When AgBr₂Cu [P3m1] is calculated with SevenNet-l3i5+D3(BJ) (machine-learned potential), the formation energy is -0.34 eV/atom.
When ferroelectric lithium metatantalate [R3c] is calculated with GLLB-SC, the computed minimum vertical band gap is 6.290 eV. Measurements on it find a smallest direct gap of 4.9 eV (298 K).
We ran DFT-PBE on Au₂BaO₄Pb [C2/m] and found that its atomic volume is 20.2 Å³/atom.
When Mo₃N₄Zr [P3̄m1] (under 9 GPa) is calculated with DFT-r2SCAN, the ΔV/V_0 is -2.598 %.
We ran PET-OMat-S (machine-learned potential) on SrCdVO4 [I4mm] (remark: doubtful: it relaxed to a cell whose proportions differ from the given one's by over 8%; without LO-TO splitting) and found that its maximum zone-center phonon frequency (no LO-TO splitting) is 683 cm-1.
When MgCrO4 [I41/amd] is calculated with MACE-MPA-0 (machine-learned potential) (remark: without LO-TO splitting), the maximum zone-center phonon frequency (no LO-TO splitting) is 894 cm-1.
We ran rev-vdW-DF2 on N₆W₅ [P6₃/mcm] (fixed Nb₅N₆ cell) and found that its mean density of states in a window of roughly ±0.4 eV centred on E_F is 0.462 states/eV per atom.
When BaCoF₆Sr [Aea2] is calculated with DFT-r2SCAN, the net magnetization is 0.33 μB/atom.
When Ga2PAs [F-43m] is calculated with DFT-PBEsol, the atomic volume is 21.3 Å³/atom.
We ran DFT-PBEsol on Co₃Fe₅Ni₂ [Cmmm] ((001) biaxial strain, ε = +1%) and found that its maximum first-shell Co–neighbour separation r_max is 2.586 Å and its perpendicular strain ε_⊥ along the (001) normal is -1.731 %.
We ran RPBE on rhombohedral LaAlO3 [R-3c] (+1.6% biaxial strain in the (0001) plane) and found that its computed band gap E_g is 4.10 eV. Experimentally, unstrained LaAlO3 (R-3c) has a band gap of 5.6 eV (single crystal, optical measurement).
When CoRuSi₂ [P2₁] ((001) biaxial strain, ε = -3%) is calculated with PET-OMat-S (machine-learned potential), the energy difference ΔE with respect to the unstrained lattice is 22.32 meV per atom and the direction-averaged in-plane stress σ_ip (positive for tension) is -10.26 GPa.
We ran DFT-PBE on Ga2Al2NAs3 [R3m] and found that its mean density of states in a window of roughly ±0.2 eV centred on E_F is 0.078 states/eV per atom.
When rock-salt HfC [Fm-3m] is calculated with DFT-r2SCAN, the polycrystalline Poisson's ratio ν (Hill average) is 0.186, the longitudinal sound speed in the polycrystalline material is 6.322 km/s, the polycrystalline shear wave velocity is 3.928 km/s and the Θ_D (elastic) is 555.5 K. In experiments on it, the Poisson's ratio is 0.18 (cubic) and the Debye temperature is 549 K (NaCl type, calorimetric).
We ran DFT-r2SCAN on BaCs₂I₆Sn [P4/m] (remark: doubtful: it includes the strain energy of another functional's geometry) and found that its formation energy is -1.61 eV/atom.
When SbSeTeTl [Pmm2] is calculated with rVV10, the atomic volume is 31.0 Å³/atom.